First-principles data

Formula & Symmetry & System & Method & Remark & Result & experiment \\
\hline
VScO4 & P2/c, #13 & - & r2SCANh & - & computed band gap 3.04 eV & VScO4 (I41/amd): optical gap 3.49 eV (77 K, lowest band of the luminescence excitation spectrum) \\
CrS2 & Pa-3, #205 & - & r2SCAN+rVV10 & - & atomic volume 15.8 Å^3/atom & - \\
WAg3O3F3 & R3, #146 & - & DFT (PBEsol) & without LO-TO splitting & maximum zone-center phonon frequency (no LO-TO splitting) 851 cm-1 & - \\
Li2CdSnTeSe3 & Cm & - & mBJ & doubtful & hole effective mass (harmonic mean over directions) 0.643 m₀ & - \\
Cu2In2AuSb & R-3m, #166 & - & optPBE-vdW & - & density of electronic states g(E) within roughly 0.2 eV on either side of the Fermi level 0.323 states/eV per atom & - \\
Al3CuRu2 & P3m1, #156 & - & PET-MAD-S 1.6 (machine-learned potential) & - & E_form -0.14 eV per atom & - \\
CuNiBa2As2 & P-6m2, #187 & constrained to the Ba2NiAuAs2 lattice & DFT (PBEsol) & - & density of electronic states g(E) within roughly 0.2 eV on either side of the Fermi level 0.600 states/eV per atom; spin polarization near the Fermi level -12.95 %; maximum atom-resolved spin moment 0.111 Bohr magnetons; orientationally averaged unscreened plasma frequency 2.765 eV; intraband plasma frequency ω_p (E ∥ ab) 3.376 eV; direction-averaged resistivity scaling figure of merit (ρ_0λ) 25.67 10⁻¹⁶ Ω m² & - \\
InV2 & I4/mmm, #139 & +3% axial strain in the [001] direction & DFT (r2SCAN) & - & resistivity ρ at 300 K 17.3 uOhm cm & - \\
LiNa7O4 & P-43m, #215 & - & HSE06@PBE & - & computed band gap 3.70 eV & - \\
Hf6PtAl2 & P-62m & - & DFT (PBEsol) & - & E_form -0.47 eV per atom & - \\
Mg2Sc2Ni & I4/mmm & - & DFT (PBEsol) & without LO-TO splitting & maximum zone-center phonon frequency (no LO-TO splitting) 276 cm-1 & - \\
HgNaCsF6 & P312, #149 & - & WC & - & density of electronic states g(E) within roughly 0.2 eV on either side of the Fermi level 1.208 states/eV per atom & - \\